Calculated properties

MS2 gives C16 NiZr2 in I4/mcm, #140 an aggregate shear modulus of 23.5 GPa, an orientation-averaged Young's modulus of 66.4 GPa, an isotropic transverse contraction ratio of 0.412, an elastic stiffness coefficient c11 of 174 GPa, an elastic stiffness coefficient c12 of 136 GPa and an elastic stiffness coefficient c13 of 88.5 GPa. Experiment gives it a C11 of 154.77 GPa (single crystal, 293 K), a C12 of 128.2 GPa (single crystal, 293 K) and a C13 of 85 GPa (CuAl2 (C16) type). Experiment gives NiZr2 (I4/mcm) a Young's modulus of 76.82 GPa (polycrystal, film, nanoindentation).
LAK predicts that bixbyite indium sesquioxide in Ia-3, #206 has an aggregate shear modulus of 63.7 GPa, an orientation-averaged Young's modulus of 169 GPa, an isotropic transverse contraction ratio of 0.327, an elastic stiffness coefficient c11 of 250 GPa, an elastic stiffness coefficient c12 of 119 GPa and an elastic stiffness coefficient c13 of 119 GPa. Experiment gives In2O3 (phase not stated) a Young's modulus of 160.03 GPa (film, 298 K, crystallised by plasma bombardment at -800 V bias, on glass, 30 nm indentation depth, nanoindentation).
rev-vdW-DF2 gives mercuric potassium cyanide in Fd-3m, #227 an aggregate shear modulus of 2.26 GPa, an orientation-averaged Young's modulus of 6.50 GPa, an isotropic transverse contraction ratio of 0.437, an elastic stiffness coefficient c11 of 21.9 GPa, an elastic stiffness coefficient c12 of 15.0 GPa and an elastic stiffness coefficient c13 of 15.0 GPa.
revPBE+D3 predicts that ytterbium arsenide in Fm-3m, #225 has an aggregate shear modulus of 34.1 GPa, an orientation-averaged Young's modulus of 87.2 GPa, an isotropic transverse contraction ratio of 0.278, an elastic stiffness coefficient c11 of 179 GPa, an elastic stiffness coefficient c12 of 8.4 GPa and an elastic stiffness coefficient c13 of 8.4 GPa. When YbAs (Fm-3m) is measured, the C11 is 250.5 GPa (NaCl structure, single crystal, Brillouin scattering) and the C12 is 147.8 GPa (NaCl structure, single crystal, Brillouin scattering).
revPBE+D3 predicts that 2H-MoSe2 in P63/mmc has an aggregate shear modulus of 52.6 GPa, an orientation-averaged Young's modulus of 125 GPa, an isotropic transverse contraction ratio of 0.192, an elastic stiffness coefficient c11 of 197 GPa, an elastic stiffness coefficient c12 of 41.0 GPa and an elastic stiffness coefficient c13 of 18.0 GPa. Experimentally, MoSe2 (P63/mmc) has a C11 of 191 GPa (single crystal, micro-Brillouin light scattering) and a C12 of 49 GPa (single crystal, micro-Brillouin light scattering).
BLYP gives manganese(II) tungstate in P2/c, #13 an aggregate shear modulus of 42.2 GPa, an orientation-averaged Young's modulus of 112 GPa, an isotropic transverse contraction ratio of 0.329, an elastic stiffness coefficient c11 of 173 GPa, an elastic stiffness coefficient c12 of 63.2 GPa and an elastic stiffness coefficient c13 of 85.4 GPa.
DFT-HSE06 gives perovskite NaO3Os an aggregate shear modulus of 105 GPa, an orientation-averaged Young's modulus of 261 GPa, an isotropic transverse contraction ratio of 0.246, an elastic stiffness coefficient c11 of 305 GPa, an elastic stiffness coefficient c12 of 77.2 GPa and an elastic stiffness coefficient c13 of 147 GPa.
LAK gives Be3Al2Si6O18 in P6/mcc an aggregate shear modulus of 81.3 GPa, an orientation-averaged Young's modulus of 213 GPa, an isotropic transverse contraction ratio of 0.312, an elastic stiffness coefficient c11 of 320 GPa, an elastic stiffness coefficient c12 of 135 GPa and an elastic stiffness coefficient c13 of 125 GPa. As measured, it has a shear modulus of 79.2 GPa (beryl, single crystal, 298 K), a Poisson's ratio of 0.306 (beryl, single crystal, 298 K, sample of density 2.724 g/cm3, Hill average from single-crystal elastic constants, ultrasonic pulse), a C11 of 310 GPa (beryl), a C12 of 128.9 GPa (hexagonal, single crystal, 298 K) and a C13 of 118.5 GPa (hexagonal, single crystal, 298 K).
RPBE predicts that magnesite (MgCO3) in R-3c has an aggregate shear modulus of 55.7 GPa, an orientation-averaged Young's modulus of 139 GPa, an isotropic transverse contraction ratio of 0.247, an elastic stiffness coefficient c11 of 213 GPa, an elastic stiffness coefficient c12 of 64.1 GPa and an elastic stiffness coefficient c13 of 42.9 GPa. In experiments on MgCO3 (R-3c), the shear modulus is 68 GPa (magnesite, single crystal, 298 K, isotropic average), the Young's modulus is 169.7 GPa (magnesite), the Poisson's ratio is 0.247 (magnesite), the C11 is 259 GPa (ultrasonic), the C12 is 82.9 GPa (Brillouin spectroscopy) and the C13 is 61 GPa (Brillouin scattering).
revPBE predicts that half-Heusler BiGdPd has an aggregate shear modulus of 32.9 GPa, an orientation-averaged Young's modulus of 85.2 GPa, an isotropic transverse contraction ratio of 0.295, an elastic stiffness coefficient c11 of 112 GPa, an elastic stiffness coefficient c12 of 47.8 GPa and an elastic stiffness coefficient c13 of 47.8 GPa. Measurements on it find a Young's modulus of 102 GPa (half-Heusler, polycrystal, PEM).
BLYP gives bromellite (beryllia) an aggregate shear modulus of 157 GPa, an orientation-averaged Young's modulus of 375 GPa, an isotropic transverse contraction ratio of 0.193, an elastic stiffness coefficient c11 of 427 GPa, an elastic stiffness coefficient c12 of 108 GPa and an elastic stiffness coefficient c13 of 76.5 GPa. In the lab, it shows a shear modulus of 159 GPa, a Young's modulus of 386 GPa (298 K), a Poisson's ratio of 0.26 (hexagonal, ceramic, 99.5% pure), a C11 of 470 GPa (bromellite), a C12 of 126.5 GPa (wurtzite, 298 K, ultrasonic) and a C13 of 88 GPa (bromellite).
r2SCAN+D3 gives rutile stannic oxide an aggregate shear modulus of 99.1 GPa, an orientation-averaged Young's modulus of 257 GPa, an isotropic transverse contraction ratio of 0.298, an elastic stiffness coefficient c11 of 258 GPa, an elastic stiffness coefficient c12 of 180 GPa and an elastic stiffness coefficient c13 of 155 GPa. Measurements on SnO2 (P42/mnm) find a shear modulus of 98 GPa (polycrystal, 293 K), a Young's modulus of 236 GPa (298 K), a Poisson's ratio of 0.29 (298 K), a C11 of 262 GPa (single crystal, ultrasonic pulse superposition), a C12 of 177.2 GPa (cassiterite (rutile structure), 298 K) and a C13 of 155.5 GPa (cassiterite (rutile structure), 298 K).
SCAN gives Li2O in Fm-3m an aggregate shear modulus of 76.9 GPa, an orientation-averaged Young's modulus of 179 GPa, an isotropic transverse contraction ratio of 0.163, an elastic stiffness coefficient c11 of 225 GPa, an elastic stiffness coefficient c12 of 20.0 GPa and an elastic stiffness coefficient c13 of 20.0 GPa. In experiments on it, the Young's modulus is 140 GPa (ceramic), the C11 is 202 GPa (300 K, inelastic neutron scattering) and the C12 is 25 GPa.
r2SCAN+D3 gives rock-salt KBr in Fm-3m an aggregate shear modulus of 9.15 GPa, an orientation-averaged Young's modulus of 23.3 GPa, an isotropic transverse contraction ratio of 0.275, an elastic stiffness coefficient c11 of 43.6 GPa, an elastic stiffness coefficient c12 of 4.2 GPa and an elastic stiffness coefficient c13 of 4.2 GPa. When KBr (Fm-3m) is measured, the shear modulus is 7.8 GPa (polycrystal, 298 K), the Young's modulus is 26.9 GPa (cubic, single crystal), the Poisson's ratio is 0.28 (polycrystal, 298 K), the C11 is 34.76 GPa (NaCl structure, single crystal, 298 K, adiabatic, ultrasonic) and the C12 is 5.6 GPa (rocksalt).
BEEF-vdW gives cadmium orthosilicate in Fddd, #70 an aggregate shear modulus of 39.8 GPa, an orientation-averaged Young's modulus of 106 GPa, an isotropic transverse contraction ratio of 0.334, an elastic stiffness coefficient c11 of 159 GPa, an elastic stiffness coefficient c12 of 52.2 GPa and an elastic stiffness coefficient c13 of 115 GPa.
optB88-vdW gives inverse spinel NFO in Imma, #74 an aggregate shear modulus of 61.3 GPa, an orientation-averaged Young's modulus of 165 GPa and an isotropic transverse contraction ratio of 0.346. Experiment gives NiFe2O4 (Fd-3m) a shear modulus of 73.4 GPa (polycrystal, 298 K), a Young's modulus of 180 GPa and a Poisson's ratio of 0.327 (polycrystal, 298 K).
vdW-DF3-opt2 predicts that defect stannite HgIn2Te4 has an aggregate shear modulus of 13.9 GPa, an orientation-averaged Young's modulus of 35.8 GPa, an isotropic transverse contraction ratio of 0.289, an elastic stiffness coefficient c11 of 40.3 GPa, an elastic stiffness coefficient c12 of 26.4 GPa and an elastic stiffness coefficient c13 of 20.9 GPa. Experiment gives it a C11 of 43.1 GPa (defect stannite, single crystal, ultrasonic pulse superposition), a C12 of 25.4 GPa (defect stannite, single crystal, 77 K or room temperature, ultrasonic pulse superposition) and a C13 of 21.8 GPa (defect stannite, single crystal, 77 K or room temperature, ultrasonic pulse superposition).
RPBE predicts that sodium magnesium fluoride in Pnma, #62 has an aggregate shear modulus of 37.6 GPa, an orientation-averaged Young's modulus of 93.2 GPa, an isotropic transverse contraction ratio of 0.239, an elastic stiffness coefficient c11 of 113 GPa, an elastic stiffness coefficient c12 of 34.9 GPa and an elastic stiffness coefficient c13 of 36.9 GPa. In experiments on it, the shear modulus is 46.7 GPa (perovskite, 298 K, Voigt-Reuss-Hill average).
revPBE predicts that crocoite (lead chromate) (remark: it relaxed far from the starting structure) has an aggregate shear modulus of 11.8 GPa, an orientation-averaged Young's modulus of 29.2 GPa, an isotropic transverse contraction ratio of 0.239, an elastic stiffness coefficient c11 of 70.5 GPa, an elastic stiffness coefficient c12 of 5.5 GPa and an elastic stiffness coefficient c13 of 16.9 GPa.
DFT-HSE06 gives rock-salt sodium bromide in Fm-3m, #225 an aggregate shear modulus of 12.1 GPa, an orientation-averaged Young's modulus of 30.3 GPa, an isotropic transverse contraction ratio of 0.252, an elastic stiffness coefficient c11 of 40.9 GPa, an elastic stiffness coefficient c12 of 10.1 GPa and an elastic stiffness coefficient c13 of 10.1 GPa. Experimentally, it has a shear modulus of 12 GPa (polycrystal, 298 K), a Young's modulus of 28 GPa (cubic, polycrystal, 293 K), a Poisson's ratio of 0.26, a C11 of 38.7 GPa (rock-salt, single crystal, 293 K) and a C12 of 9.9 GPa.
DFT-PBEsol predicts that cubic niobium stannide has an aggregate shear modulus of 36.4 GPa, an orientation-averaged Young's modulus of 102 GPa, an isotropic transverse contraction ratio of 0.404, an elastic stiffness coefficient c11 of 232 GPa, an elastic stiffness coefficient c12 of 151 GPa and an elastic stiffness coefficient c13 of 151 GPa. When it is measured, the Young's modulus is 130 GPa (A15, polycrystal, 300 K, reacted layer, about 1-2 at.% Cu, slightly Sn-poor, vibrating reed), the C11 is 253.8 GPa (single crystal, 300 K, 24.5 at.% Sn, ultrasonic) and the C12 is 112.4 GPa (single crystal, 300 K, ultrasonic velocity).
DFT-PBE predicts that zinc-blende ZnTe has an aggregate shear modulus of 22.5 GPa, an orientation-averaged Young's modulus of 57.5 GPa, an isotropic transverse contraction ratio of 0.278, an elastic stiffness coefficient c11 of 62.9 GPa, an elastic stiffness coefficient c12 of 33.2 GPa and an elastic stiffness coefficient c13 of 33.2 GPa. In experiments on ZnTe (F-43m), the shear modulus is 23.5 GPa, the Young's modulus is 61.1 GPa, the Poisson's ratio is 0.31, the C11 is 71.3 GPa (300 K) and the C12 is 40.7 GPa (300 K).
DFT-r2SCAN gives half-Heusler hafnium nickel tin in F-43m, #216 an aggregate shear modulus of 87.0 GPa, an orientation-averaged Young's modulus of 216 GPa, an elastic stiffness coefficient c11 of 268 GPa, an elastic stiffness coefficient c12 of 76.0 GPa, an elastic stiffness coefficient c13 of 76.0 GPa and an elastic stiffness coefficient c33 of 268 GPa. Measurements on it find a shear modulus of 65.9 GPa (half-Heusler, isotropic polycrystal, printed as c44, RUS) and a Young's modulus of 161.1 GPa (half-Heusler, polycrystal, hot-pressed, RUS).
DFT-PBE predicts that wurtzite cadmium(II) sulfide has an aggregate shear modulus of 17.3 GPa, an orientation-averaged Young's modulus of 46.7 GPa, an isotropic transverse contraction ratio of 0.354, an elastic stiffness coefficient c11 of 77.8 GPa, an elastic stiffness coefficient c12 of 44.5 GPa and an elastic stiffness coefficient c13 of 37.2 GPa. As measured, it has a shear modulus of 15 GPa, a Young's modulus of 45 GPa, a Poisson's ratio of 0.38, a C11 of 90.7 GPa, a C12 of 54.6 GPa (hexagonal, single crystal, 298 K) and a C13 of 47.3 GPa (greenockite, single crystal, 298 K).